DFT results

We ran HISS on a (100) film of CsCdAs (about 9 Å thick (on the ordered crystal's own axes)) and found that its theoretical energy gap is 1.14 eV.
When Sn₃Si₃N₈ (space group Pm, no. 6) is calculated with PBEsol+D3, the theoretical energy gap is 1.61 eV.
When Zr₂NiP₂ (space group P6₃/mmc, no. 194) is calculated with HSE06, the theoretical energy gap is 0.00 eV.
We ran optPBE-vdW on TaIrGe (space group P4̄3m, no. 215) and found that its theoretical energy gap is 0.00 eV. In experiments on TaIrGe (cubic half-Heusler (LiAlSi-type), F-43m), the band gap is 1.64 eV (ceramic, 300 K, UV-vis diffuse reflectance).
When the (100) surface of TiFe2Al5 (space group I4/mmm) (7.8 Å film) is calculated with HSE12s, the theoretical energy gap is 0.00 eV.
When a (11-20) film of LiYbPb (about 10 Å thick, with sodium in place of the outermost lithium) is calculated with HSE06, the theoretical energy gap is 0.00 eV.
We ran PBEsol on a (110) slab of Mo₃Cr₄ (space group I4/mmm, no. 139) (film thickness 8.4 Å) and found that its theoretical energy gap is 0.00 eV.
We ran HISS on the (100) surface of Mg2Zn3S5 (space group Imm2) (7.7 Å film) and found that its theoretical energy gap is 4.43 eV.
We ran PBEsol+DMFT on a (0001) film of CrCo₃ (about 8 Å thick, with iridium in place of the outermost cobalt) and found that its theoretical energy gap is 0.00 eV.
We ran HSEsol+SOC on a (112̄0) slab of CsPbTlBr₆ (space group P312, no. 149) (film thickness 11.3 Å) and found that its theoretical energy gap is 2.37 eV.
When Ta₄Mn₆NiAu (space group P3̄m1, no. 164) is calculated with HSEsol, the theoretical energy gap is 0.00 eV.
When a (010) slab of Al₅P₃As₂ (space group Cm, no. 8) (film thickness 5.9 Å) is calculated with HISS, the theoretical energy gap is 1.27 eV.